DFT results

trigonal SnY3Mg2 (P-3m1) by PET-OMat-S (machine-learned potential) => atomic volume 26.7 Å3/atom
tetragonal Fe2MnRb3F9 (P4/mmm) by PBE+U => atomic volume 15.6 Å3/atom
orthorhombic Sc2Te3 (Fddd), at 1.5 GPa by PET-OMAD-S (machine-learned potential) => atomic volume 27.5 Å3/atom [measured: Sc2Te3 (Fddd) at ambient pressure: volume = 29.41 Å³/atom (298 K, diffraction)]
monoclinic C4H11NO2 (P2_1/c), at 4.5 GPa by HSE06+D3(BJ) => atomic volume 6.1 Å3/atom [measured: C4H11NO2 (P21/c) at ambient pressure: volume = 7.95 Å³/atom (200 K, diffraction)]
NiAs-type BeSe, at 8 GPa by r2SCAN meta-GGA => atomic volume 13.8 Å3/atom
tetragonal GaAlNi12Ta2 (I4/mmm) by DFT (PBEsol) => atomic volume 11.4 Å3/atom
tetragonal Al3PtIr2 (P4/mmm) by rev-vdW-DF2 => atomic volume 14.0 Å3/atom
tetragonal TaHfBa2O6 (P4/mmm) by BEEF-vdW => atomic volume 14.5 Å3/atom
monoclinic C2I4O2Pt2 (C2/c), at 6 GPa by optB88-vdW => atomic volume 22.7 Å3/atom
tetragonal MoTa2Si2 (P4/mbm) by HSE06 hybrid DFT => atomic volume 15.1 Å3/atom
WPtNi2Al4 (R3m), +0.75% uniaxial strain along [11-20] by DFT (PBEsol) => atomic volume 13.3 Å3/atom
cubic Sn2Ru (Fm-3m) by rSCAN => atomic volume 21.3 Å3/atom [measured: Sn2Ru (I4/mcm): volume = 19.37 Å³/atom (diffraction)]
tetragonal Sn2Rh (I4/mcm), -2% biaxial strain in the (110) plane by MACE-MPA-0 (machine-learned potential) => atomic volume 19.6 Å3/atom [measured: unstrained Sn2Rh (I4/mcm): volume = 19.25 Å³/atom (diffraction)]
monoclinic Al7Co2Fe2 (C2/m) by MACE-MPA-0 (machine-learned potential) => atomic volume 13.2 Å3/atom
hexagonal MgHCl (P6_3/mmc) by r2SCAN meta-GGA => atomic volume 19.6 Å3/atom
triclinic Al2MoNbTi (P-1) by PET-OMAD-S (machine-learned potential) => atomic volume 15.8 Å3/atom
trigonal NbTaSc (P3m1) by MS1 => atomic volume 19.4 Å3/atom
rhombohedral Cd6HgSe5Te2 (R3m) by r2SCAN meta-GGA => atomic volume 30.7 Å3/atom
AlB2-type ZrB2 (P6/mmm), -1% uniaxial strain along [0001] by MS-PBEl => atomic volume 10.2 Å3/atom [measured: unstrained ZrB2 (P6/mmm): volume = 10.18 Å³/atom (diffraction)]
orthorhombic NbTi3CN3 (Amm2) by DFT (PBEsol) => atomic volume 9.8 Å3/atom
orthorhombic FeLaO3 (Imma), +1.6% biaxial strain in the (001) plane by DFT (PBEsol) (remark: doubtful) => atomic volume 11.3 Å3/atom [measured: unstrained FeLaO3 (Pnma): volume = 12.14 Å³/atom (275 K, diffraction)]
kesterite-type ZnCu2GeS4 by DFT (PBEsol) => atomic volume 18.2 Å3/atom
tetragonal LiMgP (P4/nmm) by BEEF-vdW => atomic volume 15.9 Å3/atom
BaFeSbO6 (P312), spins alternating (10-11) planes by r2SCAN meta-GGA => atomic volume 14.6 Å3/atom
Ga2Al2NP3 (P3m1) by DFT (PBEsol) => atomic volume 17.7 Å3/atom
Nb2MoCu (P4/mmm) by DFT-LDA => atomic volume 15.2 Å3/atom
Ta2CoPt2CuAl2 (P-4m2) by r2SCAN meta-GGA => atomic volume 14.9 Å3/atom
trigonal SiSn (P-3m1) by CHGNet 0.3.0 (machine-learned potential) => atomic volume 27.6 Å3/atom
tetragonal Sc2Ba2O5 (P4/mmm), at 9 GPa by DFT (PBEsol) => atomic volume 14.4 Å3/atom
tetragonal SnAlAu2Ba (P4/nmm), at 2 GPa by TM => atomic volume 23.1 Å3/atom
triclinic NbGaO4 (P-1) by r2SCAN meta-GGA => atomic volume 12.5 Å3/atom [measured: NbGaO4 (C2): volume = 12.59 Å³/atom (diffraction)]
orthorhombic Ga2CoO6 (Pnnm) by r2SCAN meta-GGA => atomic volume 10.2 Å3/atom